First-principles data

Task: estimate the r2SCAN result for the (010) surface of ZnHgMg2O4 (Amm2, orthorhombic) (8.0 Å film) (remark: doubtful: the cells may differ in a second way, such as a distortion that only some of them made, so their differences needn't come from the stated change).
Answer: work function Φ 5.4 eV

Task: estimate the r2SCAN+D3(BJ)-ATM result for an atomically thin sheet of Sn2Ti2S4Te3Se (remark: doubtful).
Answer: work function Φ 5.6 eV

Q: What does r2SCAN give for an atomically thin sheet of In2SbCl (P-6m2, hexagonal) (3 layers) (remark: doubtful)?
A: The work function Φ is 3.4 eV.

Q: What does PBEsol give for the (100) surface of PtRu3 (Imm2, orthorhombic) (6.8 Å film)?
A: The work function Φ is 4.9 eV.

Experiment gives C (graphene monolayer, P63/mmc) a work function of 4.4 eV (monolayer, UPS).
Task: estimate the rev-vdW-DF2 result for an atomically thin sheet of C (R-3m, rhombohedral) (3 layers).
Answer: work function Φ 4.5 eV

Measurements on TaSi2 (P6422) find a work function of 4.75 eV.
Q: What does PBEsol give for the (0001) surface of C40 TaSi2 (P6_422, hexagonal) (8.7 Å film)?
A: The work function Φ is 4.3 eV.

As measured, Sn (I41/amd) has a work function of 4.4 eV ((100) face).
Q: What does PBE give for the (100) surface of bct Sn (I4/mmm, tetragonal) (11.9 Å film)?
A: The work function Φ is 4.1 eV.

Q: What does revPBE+D3(BJ) give for the (100) surface of In2BAlN4 (I-4) (6.8 Å film) (remark: doubtful)?
A: The work function Φ is 4.8 eV.

Task: estimate the PBEsol result for the (100) surface of La2Sb (I4/mmm) (4.6 Å film).
Answer: work function Φ 2.8 eV

Task: estimate the RPBE result for the (001) surface of Mo2WSi6 (C222, orthorhombic) (6.6 Å film).
Answer: work function Φ 4.3 eV

Measurements on VO2 (P21/c) find a work function of 4.81 eV.
Q: What does PBEsol give for the (100) surface of tetragonal rutile VO2 (4.5 Å film)?
A: The work function Φ is 5.4 eV.

Q: What does LDA give for the (100) surface of WTa2 (Fmmm, orthorhombic) (9.7 Å film)?
A: The work function Φ is 3.6 eV.

Task: estimate the LDA result for the (100) surface of CuPd3 (I4/mmm, tetragonal) (7.6 Å film).
Answer: work function Φ 5.4 eV

Task: estimate the PBEsol result for the (100) surface of ordered Ta0.5Nb0.5Sb (Imm2, orthorhombic) (9.2 Å film).
Answer: work function Φ 4.5 eV

Measurements on TiSi2 (Fddd) find a work function of 3.95 eV.
Q: What does LDA give for the (001) surface of C49 TiSi2 (Cmcm) (7.1 Å film)?
A: The work function Φ is 4.7 eV.

Task: estimate the WC result for the (100) surface of CuZrSiP (P4/nmm, tetragonal) (3.6 Å film).
Answer: work function Φ 4.5 eV